TaNb₈ (I4/mmm, no. 139) by r2SCAN -> volume 18.0 A^3/atom
Cs₂SCl₆ (Fm3̄m, no. 225) by r²SCAN+rVV10 -> volume 28.8 A^3/atom
Cu2MgSiS4 (Pmn21) by r2SCAN -> volume 18.6 A^3/atom; vs measured: volume 18.83 Å³/atom (293 K, diffraction)
Li₃Ni₄Sn₂ (P3̄m1, no. 164) by r2SCAN -> volume 13.2 A^3/atom
MnBe₂Si (R3m, no. 160) by r2SCAN -> volume 10.8 A^3/atom
NbV₃Sb₄O₂₀ (P2, no. 3) by r²SCAN+rVV10 -> volume 12.3 A^3/atom
Li₆Cu₈ZnMo₁₂O₄₈ (P1, no. 1) by r2SCAN -> volume 12.2 A^3/atom
WMo₂ (Fmmm, no. 69) by r2SCAN -> volume 15.7 A^3/atom
Sr3Nb2O7 (I4/mmm) by HSE06 -> volume 13.8 A^3/atom
SrSiF₆ (R3̄, no. 148) by r2SCAN -> volume 13.7 A^3/atom
ScZrSb (I4/mmm, no. 139) by r2SCAN -> volume 23.1 A^3/atom
Ti₄MoC₅ (I4/m, no. 87) by r2SCAN -> volume 10.1 A^3/atom
CaMgBi (P4/nmm, no. 129) by r²SCAN+rVV10 -> volume 28.4 A^3/atom
Li₃Al₂CrO₆ (C2/m, no. 12) by r2SCAN -> volume 8.3 A^3/atom
La₆Ir₃Ag (P2₁/m, no. 11) by r2SCAN -> volume 30.3 A^3/atom
GaVO₃ (P6₃/mmc, no. 194) by r²SCAN+U -> volume 10.4 A^3/atom